Computed values

Formula & Space group & Case & Method & Volume [Å³ per atom] & expt. \\
\hline
Cd$_3$Al$_2$Ge$_3$C$_2$ & P-6m2, no. 187 & 3 GPa & PET-OMat-S (machine-learned potential) & 18.7 & - \\
TlNaO & P4/nmm & - & LDA & 18.9 & - \\
MgZnO2 & Cm & -1.5% biaxial strain in the (001) plane & rigid-ion Morse (force field) & 11.7 & - \\
B19 AuCd & - & - & PBEsol & 18.2 & volume = 18.27 Å³/atom (diffraction) \\